Calculated properties

| formula | symmetry | system | method | remark | calculated E_g [eV] | experiment |
|---|---|---|---|---|---|---|
| AlBN2 | R3m | - | HSE06@PBE | - | 4.54 | - |
| CdGeBr6 | - | sheet | LDA | - | 1.46 | - |
| Al4 As5 Ga2 P1 | P3m1 | - | PBE | - | 0.94 | - |
| NaCl-type NaI | - | - | r2SCAN | - | 4.47 | optical gap 5.6 eV (lowest absorption peak) |
| Hg4 S1 Se3 | P3m1 | - | r2SCANh | doubtful: the k-mesh, or the interpolation on it, may be too coarse | 0.25 | - |
| Cl8 Hf1 Zr1 | P2 | under +0.75% shear between [100] and [010] | PBE+D3(BJ) | - | 3.57 | - |
| Al2 As1 P1 | P3m1 | - | GW (G₀W₀@PBE) | - | 1.91 | - |
| Hf3 S8 Sn1 | - | atomically thin sheet | HSEsol | - | 0.84 | - |
| B1 O4 V1 | I4̄ | at a pressure of 2 GPa | HSE06 | - | 4.51 | - |
| Cl8 In1 Ta1 | P2 | - | HSE06@PBE | - | 4.15 | - |
| Al1 Cl3 | R3̄ | - | HSE06 | - | 6.65 | - |
| rutile TiO2 | P42/mnm | -0.5% biaxial strain in the (001) plane | GW (G₀W₀@PBE) | - | 3.16 | unstrained TiO2 (rutile, P42/mnm): band gap 3.0 eV (direct) |
| Ga5 N6 Sc1 | R3 | at the lattice parameters of Ga₅AlN₆ | HSE06 | - | 3.94 | - |
| WGe3O8 | C2 | on the lattice of WSi3O8 | HSEsol | - | 2.09 | - |
| HfGeSiN4 | Pm | - | PBEsol | - | 2.16 | - |
| Cd1 Hg1 S1 Te1 | R3m | under +2.25% shear between [11̄00] and [0001] | PBEsol | - | 0.00 | - |